crystal	symmetry	case	functional	average volume per atom [Å³ per atom]	lab value
Zn₃Mg₂O₅	R3m	-	PBEsol	11.8	-
AlAuHf	P6₃/mmc	-	HSE06	18.0	-
A15 niobium-three-tin	Pm-3n	uniaxially strained by +0.8% along [001]	r2SCAN	18.7	unstrained Nb3Sn (Pm-3n): volume 18.49 Å³/atom (diffraction)
NaLaTe2	R-3m	-	MS0	34.7	-